According to HSE06 with independent particles, Tl2PdF5 (P4/mmm) has an Abbe number from the HSE06 band structure of 3.5, an independent-particle optical dielectric constant from the HSE06 band structure of 3.51 and an absorption coefficient α at λ = 193 nm from the HSE06 band structure of 48.83 per μm.
According to r²SCAN, CsCl-type MgRh (Pm-3m) has a V/N of 14.7 Å^3/atom. Measurements on MgRh (Pm-3m) find a volume of 14.88 Å³/atom (diffraction).
According to r²SCAN, perovskite CaRhO3 (Pnma) has a formation energy of -1.89 eV atom⁻¹.
According to r2SCAN+rVV10, stannite CuZn2InS4 has a B0 of 79 GPa.
According to r²SCAN, thorite (thorium orthosilicate) has a r2SCAN phonon thermal conductivity in the a direction at 300 K from Boltzmann transport theory of 14.17 W/m-K, a b-axis κl at T = 300 K obtained by solving the BTE with the r²SCAN functional of 14.17 W/m-K, a κph ∥ c (300 K, BTE, r2SCAN) of 17.77 W/m-K, a phonon MFP at 50% of cumulative κL at 300 K from the Boltzmann transport equation with r2SCAN of 92.7 nm, an isotopically pure average lattice thermal conductivity at 300 K (r2SCAN, BTE) of 15.41 W/m-K and a four-phonon scattering fraction for heat-carrying modes at 300 K from the Boltzmann transport equation with r2SCAN of 4.1 %.
At the r²SCAN level, Ba2MnTe3 (Pnma) shows a TDDFT absorption depth at 30.4 nm of 65.7 nm, a TDDFT absorption depth at 58.4 nm of 13.0 nm, a reflectance at a wavelength of 30.4 nm from time-dependent density functional theory of 0.15 % and a reflectance at a wavelength of 58.4 nm from time-dependent density functional theory of 5.2 %.
At the r2SCAN+rVV10 level, Sr2Al6O11 (Pnnm) shows a formation energy of -3.38 eV atom⁻¹.
According to HSE, CrTeBr (Pmmn) has a computed E_gap of 0.00 eV.
At the r2SCAN+rVV10 level, ordered Ga0.2Al0.8Sb (R3m) shows a V/N of 29.0 Å^3/atom.
At the HSE level, LuMoO4 (P-1) shows a computed minimum direct band gap of 2.02 eV.
According to HSE06 with spin-orbit coupling where it matters, at 300 K, chalcopyrite copper gallium telluride has a hole density-of-states effective mass (HSE06) of 0.48 mₑ.
According to derived from AMSET without the carriers' screening of phonons (r2SCAN's bands fitted to HSE06's, with spin-orbit coupling), and from the phonons' Boltzmann equation (r2SCAN+rVV10), AgMg2InSe4 (Cm) has an n-type zT_max at 600 K with κ_lat extrapolated from 300 K of 0.313.
At the HSE level, Bi2Sn2Te5 (P-3m1) (remark: without spin-orbit coupling) shows a computed E_gap of 0.70 eV.
At the r²SCAN level, Th2CN (P4/mmm) shows a formation energy of -1.09 eV atom⁻¹.
At the Eliashberg theory (on r2SCAN's linear response, with PBEsol's spin-orbit correction) level, Li3Ba2AgBi4 (P-4m2) shows a product λ⟨ω²⟩ of EPC constant and mean square phonon frequency in r2SCAN, with any SOC correction of 77 meV² and a r2SCAN logarithmically averaged phonon energy ħω_log, with the spin-orbit coupling correction if any of 7.9 meV.
At the r2SCANh, of the electrons alone, at long wavelengths level, Li7Ti12NbO30 (R3) shows a Δn of 0.059 and an index of refraction of 2.247.
At the the Boltzmann equation for a metal (on r2SCAN's electron-phonon coupling, with PBEsol's spin-orbit correction) level, Nb3Te (Pm-3n) shows an electronic mean free path ℓ at T = 300 K from r²SCAN, with any spin–orbit coupling correction included of 4.0 nm, a ρph(300 K) from r2SCAN with any SOC correction of 35.18 μΩ-cm, a ρ(300 K) for 8 nm × 8 nm wire (r2SCAN, SOC-corrected where applicable) of 53.9 μΩ-cm, a τ_Drude(300 K) of 6.79 fs, a maximum-to-minimum directional resistivity ratio from r2SCAN with any spin-orbit coupling correction of 1.00 and an electrical resistivity due to phonon scattering at 300 K in the direction of highest conductivity (r²SCAN plus any spin-orbit coupling correction) of 35.18 μΩ-cm.
According to r2SCAN, harmonic, CoIn2Si2 (C2/m) has a r2SCAN wavenumber of the lowest Γ-point optical phonon (negative when imaginary) of 54 1/cm, a maximum Γ-point phonon frequency ω_max (r²SCAN, no non-analytic term correction) of 375 1/cm, a lowest phonon frequency at cell-doubling wave vectors from r2SCAN (negative values denote imaginary modes) of -42 1/cm, a wavenumber of the largest imaginary mode at the r²SCAN level (written as negative, 0 if absent) of -42 1/cm and a phonon cutoff frequency from r2SCAN of 392 1/cm.
According to r²SCAN, the (010) surface of In(SeO3)(OH) (P-1) has a surface energy σ of 0.27 J m⁻².
According to r2SCAN+rVV10, Pd5InSe2 (I4/mmm) has a B0 of 60 GPa.
According to r²SCAN, indium monosulfide (Pnnm) has a V/N of 24.9 Å^3/atom. Experimentally, InS (Pnnm) has a volume of 23.29 Å³/atom (diffraction).
At the r2SCAN+rVV10 level, ordered Mg0.75Zn0.25Se (P-43m) shows a computed E_gap of 2.79 eV.
According to r2SCAN+rVV10, the (011) facet of strontium thioaluminate (Cccm) has an IP of 6.76 eV.
According to r2SCAN+rVV10, TlZrF5 (P2_1/c) has a density of 6.35 g/cm3, an energy above the lowest-energy combination of other phases of -14 meV/atom and a cohesion energy of 5.35 eV atom⁻¹. As measured, it has a density of 6.12 g/cm³ (single crystal).